Computed values

We ran PET-OMat-S (machine-learned potential) on tetragonal Ga2AlAsSb2 [#119] (-3% uniaxial strain along [110]) and found that its volume is 22.2 Å³ per atom.

When hexagonal LaPd2Al3 [#191] is calculated with LDA, the volume is 17.7 Å³ per atom. Measurements on LaPd2Al3 (P6/mmm) find a volume of 18.51 Å³/atom (diffraction).

When tetragonal Cs2HgSiSe4 [#121] is calculated with PBEsol, the volume is 31.2 Å³ per atom.

When tetragonal HfPtO4 [#109] is calculated with SG4, the volume is 11.7 Å³ per atom.

We ran HSE06 on monoclinic ordered Ga0.4Al0.6P [#8] and found that its volume is 20.5 Å³ per atom.

When monoclinic Bi2Te5 [#12] is calculated with GFN1-xTB (tight binding), the volume is 29.8 Å³ per atom.

When cubic antiperovskite Ca3NBi (at 1 GPa) is calculated with PET-OMAD-S (machine-learned potential), the volume is 22.4 Å³ per atom. In the lab, Ca3NBi (Pm-3m) at ambient pressure shows a volume of 23.36 Å³/atom (diffraction).

We ran MS1 on orthorhombic gallium [#63] and found that its volume is 18.3 Å³ per atom. When it is measured, the volume is 18.68 Å³/atom (257 K, diffraction).

When orthorhombic BaZrAu2Ga2 [#38] is calculated with r2SCAN, the volume is 23.0 Å³ per atom.

When stannite-type Cu2CdSiTe4 is calculated with r2SCAN, the volume is 28.0 Å³ per atom.

We ran r²SCAN+rVV10 on rhombohedral Sr3CuAg2As3 [#155] and found that its volume is 24.0 Å³ per atom.

When rhombohedral Sc2In2Al3N7 [#160] is calculated with PET-OMat-S (machine-learned potential), the volume is 10.6 Å³ per atom.

When tetragonal SnGeSeTe [#99] is calculated with LDA, the volume is 26.2 Å³ per atom.

We ran PBEsol on BaCuSn2 [R-3m] and found that its volume is 27.0 Å³ per atom.

When Hf2V2C3N [Pmmm] is calculated with PET-OMat-S (machine-learned potential), the volume is 10.9 Å³ per atom.

We ran PBEsol on monoclinic KNaTl2I4 [#10] (+1.5% uniaxial strain along [100]) and found that its volume is 39.8 Å³ per atom.

When monoclinic Na2CaHfTe4 [#10] (at 4 GPa) is calculated with PET-MAD-S 1.6 (machine-learned potential), the volume is 27.4 Å³ per atom.

We ran r2SCAN on trigonal Ti5WC3 [#156] and found that its volume is 13.0 Å³ per atom.

We ran HSE06+D3 on monoclinic ordered InTe0.5Se0.5 [#8] and found that its volume is 33.4 Å³ per atom.

When rhombohedral HgCd6SeTe6 [#160] is calculated with r2SCAN, the volume is 34.4 Å³ per atom.

We ran SCAN on ScAuSe2 [R-3m] and found that its volume is 26.0 Å³ per atom.

When orthorhombic TiCrRu5Ir [#38] is calculated with r2SCAN, the volume is 13.6 Å³ per atom.

When Cu2GaBS4 [I-4] (+1.5% uniaxial strain along [100]) is calculated with PBEsol, the volume is 16.0 Å³ per atom.

When SrCaIr4Ge4 [Cmmm] (+1.5% biaxial strain in the (001) plane) is calculated with SCAN, the volume is 18.5 Å³ per atom.

When orthorhombic ordered Mg0.25Cd0.75O [#65] is calculated with r2SCAN, the volume is 12.2 Å³ per atom.

We ran OFR2 on orthorhombic Sc2HfP2 [#71] and found that its volume is 20.2 Å³ per atom.

When monoclinic PZT 50/50 [#8] (-3% biaxial strain in the (010) plane) is calculated with LDA, the volume is 12.7 Å³ per atom.

When monoclinic Fe5Ir [#12] is calculated with HSE06, the volume is 12.8 Å³ per atom.

When tetragonal TiVPd2Si4 [#123] is calculated with LDA, the volume is 13.2 Å³ per atom.

When orthorhombic Mg4SO3 [#38] is calculated with PBEsol, the volume is 14.7 Å³ per atom.

We ran BEEF-vdW on MgO [P3m1] and found that its volume is 12.3 Å³ per atom. Experimentally, MgO (Fm-3m) has a volume of 9.28 Å³/atom (77 K, diffraction).

We ran r2SCAN on monoclinic ordered CaGa1.5Al0.5 [#8] and found that its volume is 21.3 Å³ per atom.